DFT results

With DFT-HSE06, we obtain for CaAlSiH (space group P3m1) a computed minimum vertical gap between the valence and conduction bands of 1.69 eV. Calculations on CNRbS (space group No. 8) with DFT-HSE06 yield a computed minimum vertical gap between the valence and conduction bands of 5.36 eV. Calculations on Cu2IBr (space group P3m1) with DFT-HSE06 yield a computed minimum vertical gap between the valence and conduction bands of 2.42 eV. With DFT-HSE06, we obtain for matlockite (ClFPb) a computed minimum vertical gap between the valence and conduction bands of 4.57 eV. In experiments on it, the optical gap is 4.59 eV (single crystal, transmission edge). Calculations on SiI2 (space group P-3m1) with DFT-HSE06 yield a computed minimum vertical gap between the valence and conduction bands of 2.25 eV. With DFT-HSE06, we obtain for δ-AlHO2 (space group No. 31) a computed minimum vertical gap between the valence and conduction bands of 7.90 eV. With DFT-HSE06, we obtain for BH4Tl (space group No. 62) a computed minimum vertical gap between the valence and conduction bands of 4.54 eV. With DFT-r2SCAN, we obtain for Hg24(B3O6)3(BO3)5 (space group R3) a computed minimum vertical gap between the valence and conduction bands of 2.71 eV. With DFT-HSE06, we obtain for KNO (space group P21/c) a computed minimum vertical gap between the valence and conduction bands of 4.03 eV. Calculations on C6Ca3S2Sr3 (space group No. 4) with BEEF-vdW yield a computed minimum vertical gap between the valence and conduction bands of 1.46 eV. With DFT-HSE06, we obtain for CuO2Rb (space group No. 63) a computed minimum vertical gap between the valence and conduction bands of 3.43 eV. With DFT-r2SCAN, we obtain for Al2RaS4 (space group No. 97) a computed minimum vertical gap between the valence and conduction bands of 4.21 eV. With DFT-r2SCAN, we obtain for Al2O5Ti (space group No. 8) a computed minimum vertical gap between the valence and conduction bands of 3.67 eV. Calculations on M'-O4TaY (space group No. 13) with DFT-HSE06 yield a computed minimum vertical gap between the valence and conduction bands of 6.10 eV and a computed band gap with SOC of 5.67 eV. Measurements on it find a band gap of 5.1 eV (powder, absorption edge and luminescence excitation). Measurements on O4TaY (C2/c) find a band gap of 5.0 eV (transmittance). With DFT-HSE06, we obtain for FePSe (space group P21/c) a computed minimum vertical gap between the valence and conduction bands of 2.16 eV. Calculations on BiFI2La (space group No. 164) with DFT-r2SCAN yield a computed minimum vertical gap between the valence and conduction bands of 0.52 eV. Calculations on Ca2NNbO3 (space group No. 19) with DFT-HSE06 yield a computed minimum vertical gap between the valence and conduction bands of 2.55 eV. With rev-vdW-DF2, we obtain for F2Sn (space group No. 63) a computed minimum vertical gap between the valence and conduction bands of 3.22 eV. With DFT-HSE06, we obtain for Y2BeO4 (space group Pnma) a computed minimum vertical gap between the valence and conduction bands of 5.77 eV. With DFT-HSE06, we obtain for AlBNa2S4 (space group No. 82) a computed minimum vertical gap between the valence and conduction bands of 4.86 eV. Calculations on Ca2O4Ti (space group No. 62) with DFT-r2SCAN yield a computed minimum vertical gap between the valence and conduction bands of 4.92 eV. Calculations on tetragonal BiOBr (space group P4/nmm) with DFT-HSE06 yield a computed minimum vertical gap between the valence and conduction bands of 3.42 eV. Experiment gives it a smallest direct gap of 3.0 eV (293 K, optical absorption). Calculations on Na4MgCr3O12 (space group C2/c) with DFT-r2SCAN yield a computed minimum vertical gap between the valence and conduction bands of 2.99 eV. With DFT-HSE06, we obtain for cubic Na3Sb a computed minimum vertical gap between the valence and conduction bands of 1.09 eV. When Na3Sb (α, P63/mmc) is measured, the band gap is 1.1 eV. With DFT-HSE06, we obtain for O4PTb (space group No. 63) (remark: 4f levels left out) a computed minimum vertical gap between the valence and conduction bands of 8.20 eV. Calculations on monoclinic Ca2Nb2O7 with DFT-HSE06 yield a computed minimum vertical gap between the valence and conduction bands of 4.59 eV. With DFT-HSE06, we obtain for Na3(SH)(SeH)2 (space group Cm) a computed minimum vertical gap between the valence and conduction bands of 3.84 eV. With DFT-HSE06, we obtain for La3O4Br (space group R-3m) a computed minimum vertical gap between the valence and conduction bands of 5.04 eV. With rev-vdW-DF2, we obtain for LaLuSe3 (space group Cmcm) a computed minimum vertical gap between the valence and conduction bands of 0.92 eV. Calculations on Br4NaSb (space group No. 52) with DFT-HSE06 yield a computed minimum vertical gap between the valence and conduction bands of 3.28 eV. Calculations on K2TaSbO6 (space group P23) with DFT-r2SCAN yield a computed minimum vertical gap between the valence and conduction bands of 3.96 eV. With DFT-HSE06, we obtain for Ba2BrHO (space group No. 67) a computed minimum vertical gap between the valence and conduction bands of 4.83 eV.